Simulation summary

r2SCAN run on Pt3Si (space group C2/m), (110) surface finished: γ_surf = 1.50 J m-2
HSE06 run on Tb3AsSe3 (space group I4132, no. 214) (remark: 4f levels left out) finished: calculated smallest direct band-gap energy Eg,dir = 0.98 eV, calculated Eg (with SOC) = 0.84 eV
r2SCAN run on MgZnF4 (space group Cmcm) finished: net magnetic moment μ = 0.00 μB/atom
r2SCAN run on Hf2Zr2C2O2N (space group R-3m) finished: modulus of rigidity = 138 GPa, tensile modulus = 345 GPa
r²SCAN+rVV10 run on ScNiBa2SbO3 (space group P4/nmm, no. 129), (001) slab, no spin finished: γ_surf = 0.74 J m-2
r2SCAN run on Ti7MnO16 (space group P21/m, no. 11) finished: max. atomic moment = 2.47 Bohr magnetons, magnetization = 0.00 T, energy by which FM order is favored over the best competing order = -1 meV per magnetic atom
r2SCAN run on ZrLa2O5 (space group Pnma, no. 62), (216) slab finished: γ_surf = 0.96 J m-2
r²SCAN+rVV10 run on half-Heusler SnPtHf finished: formation energy per atom = -1.09 eV per atom
r2SCAN run on Nb30CsC17O6 (space group C2/m, no. 12) finished: net magnetic moment μ = 0.00 μB/atom
HSE06 run on ZnPbK2O4 (space group Pc, no. 7) finished: calculated bandgap = 2.48 eV
r²SCAN+rVV10 run on IrS2 (space group Pnma) finished: formation energy per atom = -0.34 eV per atom; vs experiment: IrS2 (orthorhombic, Pnma): formation enthalpy = -133.1 kJ/mol (298 K)
r2SCAN run on AlCoO3 (space group R3c, no. 161) finished: r2SCAN high-frequency relative permittivity = 6.71
HSE06 run on TaTiAgO5 (space group P-1, no. 2) finished: volume per atom = 15.0 Å³/atom
r2SCAN run on Ti5Te4 (space group I4/m, no. 87) finished: max. atomic moment = 1.19 Bohr magnetons, magnetization = 0.00 T, magnitude of the spin polarisation P at the Fermi energy = 0.00 %, energy by which FM order is favored over the best competing order = -52 meV per magnetic atom
r2SCAN run on moganite (SiO2) (space group C2/c, no. 15), (112) slab finished: γ_surf = 1.92 J m-2; vs experiment: SiO2 (amorphous): mean surface energy = 0.27 J/m² (surface enthalpy)
r2SCAN run on Pt3Mg (space group R-3m, no. 166) finished: formation energy per atom = -0.43 eV per atom; vs experiment: Pt3Mg (Pm-3m): formation enthalpy = -178 kJ/mol, or -0.4612 eV/atom (powder, 298 K, solution calorimetry in tin)
PBEsol run on TiB2 (space group I41/amd, no. 141) finished: bulk modulus B = 272 GPa; vs experiment: TiB2 (hexagonal, P6/mmm): bulk modulus = 256 GPa (from single-crystal elastic constants)
r2SCAN run on CuBaSi (space group Pnma, no. 62), (101) slab finished: work function = 1.98 eV
r²SCAN+U+rVV10 run on Cu4Se4O15 (space group Pm, no. 6) finished: ρ_calc = 4.69 g/cm3
r2SCAN run on zircon-type ZrSiO4 finished: formation energy per atom = -3.42 eV per atom; vs experiment: formation enthalpy = -2033.4 kJ/mol (zircon, 298 K)
HSE06 run on AlZn3CuSe2S3 (space group C222, no. 21) finished: net magnetic moment μ = 0.00 μB/atom
the study of a molecule's splitting in DFT (r²SCAN, on a path from the gas that only a learned potential relaxed) run on Ni3Co (space group P63/mmc, no. 194), (0001) slab (remark: on (0001)) finished: r2SCAN activation energy for H2S dissociation from the gas phase = 0.00 eV
RPA, on RPBE's structures run on NbGe2 (space group P6222), (10-11) surface, sites: 2 finished: CO adsorption energy (RPA) = -0.78 eV
r2SCAN run on GeTa16Mo8Se47 (space group Cm, no. 8) (remark: without spin-orbit coupling) finished: calculated bandgap = 0.06 eV
r2SCAN run on Sc2Se (space group P4/nmm, no. 129) finished: ρ_calc = 4.22 g/cm3, E_compound − E_competing phases = 39 meV atom⁻¹, cohesive energy Ec = 4.71 eV per atom, Fermi-level density of states = 0.82 per eV per atom
r2SCAN run on Ir4TaGe (space group Cm, no. 8) finished: calculated bandgap = 0.00 eV
HSEsol run on Sn11PbCd6Mg6P24 (space group C2, no. 5) finished: ρ_calc = 4.31 g/cm3
r2SCAN run on stannite Cu2HgSnSe4 (space group I-42m), (001) surface finished: E_vac − E_VBM = 5.02 eV
r²SCAN+rVV10 run on SnTiHf2O8 (space group P2, no. 3) finished: DOS effective mass of electrons mde = 4.55 m0, valence-band DOS effective mass = 8.31 m0, minimum CB to CB+1 separation ΔE_min around the CBM = 0.06 eV, minimum directional electron effective mass = 3.00 m0, maximum directional electron effective mass = 7.01 m0, splitting between the spin-up and spin-down conduction band minima = 0.00 eV
HSE06+D3 run on RbH3C4O4Cl4 (space group P-1, no. 2) finished: calculated bandgap = 5.78 eV
r2SCAN run on In4Cd7Ag4LiSe15I (space group P1, no. 1), (100) slab finished: γ_surf = 0.35 J m-2
r2SCAN run on WCa2TeO8 (space group I-4, no. 82) finished: formation energy per atom = -2.39 eV per atom